Calculated properties

bunsenite (nickel(II) oxide)
functional: PBE
remark: doubtful
V/N: 9.0 A^3/atom
measured: volume 9.11 Å³/atom (diffraction)

Cd3 Pb1 S4 (space group #160)
functional: PBEsol
ρ_calc: 5.187 g/cm^3
mean nearest-neighbor separation: 2.560 angstrom
unit-cell parameter a: 4.158 angstrom
c-axis lattice parameter: 43.15 angstrom
average distance from the S site to its first coordination shell: 2.579 angstrom

Al1 Cu2 O4 Sc1 (space group #164)
functional: HSE06
calculated direct gap Eg,dir: 3.812 eV

B1 In1 N4 Sc2 (space group #156)
functional: PET-OMat-S (machine-learned potential)
remark: without LO-TO splitting
ω_max(Γ): 1196 cm^-1

Ca1 Co2 Li9 (space group #191)
functional: PBEsol
V/N: 17.2 A^3/atom

Ge1 Si1 (space group #8), biaxial ε∥ = +2.4%, (001) plane
functional: GFN1-xTB (tight binding)
strain energy: 10.65 meV atom⁻¹
mean in-plane stress σ∥ (positive = tensile): 2.991 GPa

Al2 In1 N6 Sc3 (space group #5), [001] axis strained by -3%, remaining dimensions unchanged
functional: rev-vdW-DF2
reciprocal of the direction-averaged inverse hole effective mass: 0.525 mₑ

Sn2S3Se, sheet
functional: LDA
remark: doubtful
ionization potential (IP): 6.42 eV

ScInAl4N6 (space group Cm), -1.5% biaxial strain in the (010) plane
functional: PET-MAD-S 1.6 (machine-learned potential)
V/N: 11.5 A^3/atom

Fe1 Mo2 (space group #164), P-3m1 atomic arrangement with 50% mixed pairs
functional: LDA
DOS near EF (about ±0.4 eV): 0.886 states/eV per atom
spin polarization around the Fermi energy: 12.24 %
largest atomic spin magnetic moment: 2.134 Bohr magnetons

Cd2 Mg1 O4 Zn1 (space group #160)
functional: SevenNet-0 (machine-learned potential)
elastic constant C44: 21.54 GPa
Poisson's ratio from the Hill-averaged bulk and shear moduli: 0.378
longitudinal acoustic velocity (polycrystalline average): 5.057 km s⁻¹
transverse wave speed cT in a polycrystalline solid: 2.238 km s⁻¹
Debye temperature from elastic constants: 307.6 K

Ge2 S1 Se1, two-dimensional (2D) nanosheet, uniaxial strain of +2% in the sheet plane, transverse to the shortest primitive vector, no Poisson relaxation
functional: HSE06@PBE
calculated energy band gap: 1.55 eV

Bi2 O6 Pb1 Sn1 (space group #25)
functional: PBE0
calculated energy band gap: 2.44 eV

NbW (space group Pm-3m)
functional: LDA
V/N: 16.3 A^3/atom

Nb1 Si4 Ti1 (space group #22)
functional: PBE
DOS near EF (about ±0.2 eV): 0.262 states/eV per atom

S1 Se1 Zn2 (space group #156), P3m1 atomic arrangement with 38% mixed pairs
functional: PBEsol
E_f: -0.73 eV atom⁻¹